First-principles data

Formula, Symmetry, System, experiment, Theory, Remark, Result
BN, -, "ultrathin sheet, strained +0.75% along both in-plane axes", -, GFN1-xTB (tight binding), without LO-TO splitting, highest zone-center phonon 1210 cm-1
SnTe, P63/mmc, NiAs-type input structure, SnTe (Fm-3m): volume = 31.45 Å³/atom (diffraction), DFT (LDA), -, volume 30.4 Å³/atom
CrMn2, Fmmm, -, -, MEAM (force field), -, volume 12.3 Å³/atom
Cs2NaCr3F12, R-3m, -, -, PBE+U, -, largest spin moment on one atom 2.900 μB